{"compound": "tetragonal Ir3FeNb4", "space_group": "I4/mmm, no. 139", "method": "DFT-PBEsol", "remark": "without LO-TO splitting", "maximum zone-center phonon frequency (no LO-TO splitting) [cm⁻¹]": 259}
{"compound": "hexagonal AlMn6Ge", "space_group": "P-6m2, no. 187", "method": "MACE-MPA-0 (machine-learned potential)", "remark": "not the ground state; without LO-TO splitting", "maximum zone-center phonon frequency (no LO-TO splitting) [cm⁻¹]": 295}
{"compound": "tetragonal AlW4Ta5", "space_group": "P4/mmm, no. 123", "method": "EAM (force field)", "remark": "without LO-TO splitting", "maximum zone-center phonon frequency (no LO-TO splitting) [cm⁻¹]": 251}
{"compound": "monoclinic Cd2CaS3", "space_group": "C2/m, no. 12", "method": "DFT-HSE06", "remark": "without LO-TO splitting", "maximum zone-center phonon frequency (no LO-TO splitting) [cm⁻¹]": 280}
{"compound": "cubic CdIr7", "space_group": "Fm-3m, no. 225", "method": "SevenNet-0 (machine-learned potential)", "remark": "without LO-TO splitting", "maximum zone-center phonon frequency (no LO-TO splitting) [cm⁻¹]": 176}
{"compound": "trigonal CoAgRb2Cl6", "space_group": "P-3m1, no. 164", "method": "DFT-PBEsol", "remark": "without LO-TO splitting", "maximum zone-center phonon frequency (no LO-TO splitting) [cm⁻¹]": 332}
{"compound": "tetragonal PdIr3Ce2Si4", "space_group": "P-4m2, no. 115", "method": "SevenNet-0 (machine-learned potential)", "remark": "without LO-TO splitting", "maximum zone-center phonon frequency (no LO-TO splitting) [cm⁻¹]": 379}
{"compound": "tetragonal Pt7W", "space_group": "I4/mmm, no. 139", "method": "MACE-MPA-0 (machine-learned potential)", "remark": "without LO-TO splitting", "maximum zone-center phonon frequency (no LO-TO splitting) [cm⁻¹]": 171}
{"compound": "CeYNi2Bi2", "space_group": "P-4m2", "method": "PET-OMat-S (machine-learned potential)", "remark": "without LO-TO splitting", "maximum zone-center phonon frequency (no LO-TO splitting) [cm⁻¹]": 163}
{"compound": "orthorhombic CO2", "space_group": "Pbcn, no. 60", "method": "rVV10", "remark": "without LO-TO splitting", "maximum zone-center phonon frequency (no LO-TO splitting) [cm⁻¹]": 2305, "expt.": "CO2 (alpha-CO2 (cubic), Pa-3): highest zone-centre phonon 2344 cm⁻¹ (film, 65 K, infrared transmission spectroscopy)"}
{"compound": "rhombohedral Sn4Ti7", "space_group": "R-3m, no. 166", "method": "MACE-MPA-0 (machine-learned potential)", "remark": "without LO-TO splitting", "maximum zone-center phonon frequency (no LO-TO splitting) [cm⁻¹]": 224}
{"compound": "monoclinic AlTi2BaO6", "space_group": "Cm, no. 8", "method": "MACE-MPA-0 (machine-learned potential)", "remark": "without LO-TO splitting", "maximum zone-center phonon frequency (no LO-TO splitting) [cm⁻¹]": 734}
{"compound": "monoclinic Al4CuNi4Ir", "space_group": "Cm, no. 8", "method": "PET-OMat-S (machine-learned potential)", "remark": "without LO-TO splitting", "maximum zone-center phonon frequency (no LO-TO splitting) [cm⁻¹]": 386}
{"compound": "Co4PdPt3", "space_group": "P-6m2", "method": "MACE-MPA-0 (machine-learned potential)", "remark": "without LO-TO splitting", "maximum zone-center phonon frequency (no LO-TO splitting) [cm⁻¹]": 227}
{"compound": "monoclinic C2H8AtN", "space_group": "C2/m, no. 12", "method": "PET-MAD-S 1.6+D3(BJ) (machine-learned potential)", "remark": "doubtful: it relaxed to a cell whose proportions differ from the given one's by over 8%; without LO-TO splitting", "maximum zone-center phonon frequency (no LO-TO splitting) [cm⁻¹]": 3197}
{"compound": "K2GeI6", "space_group": "I4/m", "method": "DFT-PBEsol", "remark": "without LO-TO splitting", "maximum zone-center phonon frequency (no LO-TO splitting) [cm⁻¹]": 173}
{"compound": "Ir6Pt", "space_group": "C2/m", "method": "DFT-HSE06", "remark": "without LO-TO splitting", "maximum zone-center phonon frequency (no LO-TO splitting) [cm⁻¹]": 192}
{"compound": "monoclinic Pt6Eu2Si", "space_group": "C2/m, no. 12", "method": "PET-OMat-S (machine-learned potential)", "remark": "without LO-TO splitting", "maximum zone-center phonon frequency (no LO-TO splitting) [cm⁻¹]": 386}
{"compound": "rhombohedral In2Sc2C", "space_group": "R-3m, no. 166", "method": "PET-OMAD-S (machine-learned potential)", "remark": "without LO-TO splitting", "maximum zone-center phonon frequency (no LO-TO splitting) [cm⁻¹]": 508}
{"compound": "orthorhombic Au7PtHf", "space_group": "Imm2, no. 44", "method": "DFT-PBEsol", "remark": "without LO-TO splitting", "maximum zone-center phonon frequency (no LO-TO splitting) [cm⁻¹]": 146}
{"compound": "cubic InLu3C", "space_group": "Pm-3m, no. 221", "method": "PET-MAD-S 1.6 (machine-learned potential)", "remark": "without LO-TO splitting", "maximum zone-center phonon frequency (no LO-TO splitting) [cm⁻¹]": 421}
{"compound": "CaNi3Si2", "space_group": "P6/mmm", "method": "PET-OMat-S (machine-learned potential)", "remark": "without LO-TO splitting", "maximum zone-center phonon frequency (no LO-TO splitting) [cm⁻¹]": 382}
{"compound": "monoclinic Au2SiSe3", "space_group": "Cc, no. 9", "method": "DFT-PBEsol", "remark": "without LO-TO splitting", "maximum zone-center phonon frequency (no LO-TO splitting) [cm⁻¹]": 433}
{"compound": "monoclinic Fe2Ca2N3", "space_group": "C2/m, no. 12", "method": "PET-OMat-S (machine-learned potential)", "remark": "without LO-TO splitting", "maximum zone-center phonon frequency (no LO-TO splitting) [cm⁻¹]": 709}